crystal  space group  system  observed  method  V/N [Å^3/atom]
CuMgBa  P4/nmm  +1% biaxial strain in the (001) plane  -  PET-OMAD-S (machine-learned potential)  30
ScBiO4  Cmmm  -0.5% biaxial strain in the (010) plane  -  vdW-DF3-opt1  13
AgBiSe2  R3m  -  AgBiSe2 (R-3m): volume 24.77 Å³/atom (diffraction)  DFT (LDA)  29
Al3PtTiTa  P63mc  -  -  DFT-PBEsol  15